r2SCAN+D3(BJ) predicts that ordered GeAs0.5P0.5 [No. 8] has a calculated energy band gap of 0.56 eV.

HSE06 predicts that ordered Sb2Se1.5Te1.5 [No. 6] has a calculated energy band gap of 0.37 eV. When Sb2Se1.5Te1.5 (alloy) is measured, the optical gap is 0.09 eV (optical properties).

PBE gives the ordered Mg0.25Cd0.25Zn0.5O(010) surface [No. 8] (8.4 Å film) a calculated energy band gap of 1.32 eV.

PBEsol gives GaTlPAs [No. 160] a calculated energy band gap of 0.00 eV.

PBE+D3(BJ) predicts that a slab cut parallel to the (100) plane of ordered Mg0.8Zn0.2O (about 13 Å thick ({211} on the underlying cubic axes), with Ca for the outermost Mg) has a calculated energy band gap of 0.47 eV.

MS2 predicts that Ta3Hf2 [No. 12] has a calculated energy band gap of 0.00 eV.

r²SCAN predicts that beta-Ge3N4 [P63/m] has a calculated energy band gap of 2.67 eV.

PBEsol predicts that the TaYO4(100) surface [No. 119] (4.0 Å film) has a calculated energy band gap of 4.35 eV. In the lab, bulk TaYO4 (phase not stated) shows an optical gap of 5.1 eV (absorbance spectrum).

PW91 gives rutile HfO2 [No. 136] a calculated energy band gap of 3.86 eV. When HfO2 (P21/c) is measured, the band gap is 5.9 eV.

r²SCAN predicts that the theta-CuAl2(100) surface [No. 140] (6.1 Å film) has a calculated energy band gap of 0.00 eV. In experiments on bulk CuAl2 (CuAl2 type, I4/mcm), the band gap is 0 eV (a metal, no gap).

rVV10 predicts that SnPbO2 [No. 119] has a calculated energy band gap of 0.57 eV.

PBEsol gives rock-salt PbSe [Fm-3m] a calculated energy band gap of 0.17 eV. As measured, it has a band gap of 0.27 eV (powder, diffuse reflectance).

LDA (VWN) gives a sheet of Cd3Br4Cl2 [P-1] (1 layer) a calculated energy band gap of 3.25 eV.

PBEsol gives AlScSi2O7 [No. 5] a calculated energy band gap of 4.68 eV.

HSE06@PBE predicts that the CaCN2(11-20) surface [No. 166] (9.3 Å film) has a calculated energy band gap of 3.83 eV.

HSEsol gives the YNaF4(11-20) surface [No. 166] (5.7 Å film) a calculated energy band gap of 7.98 eV.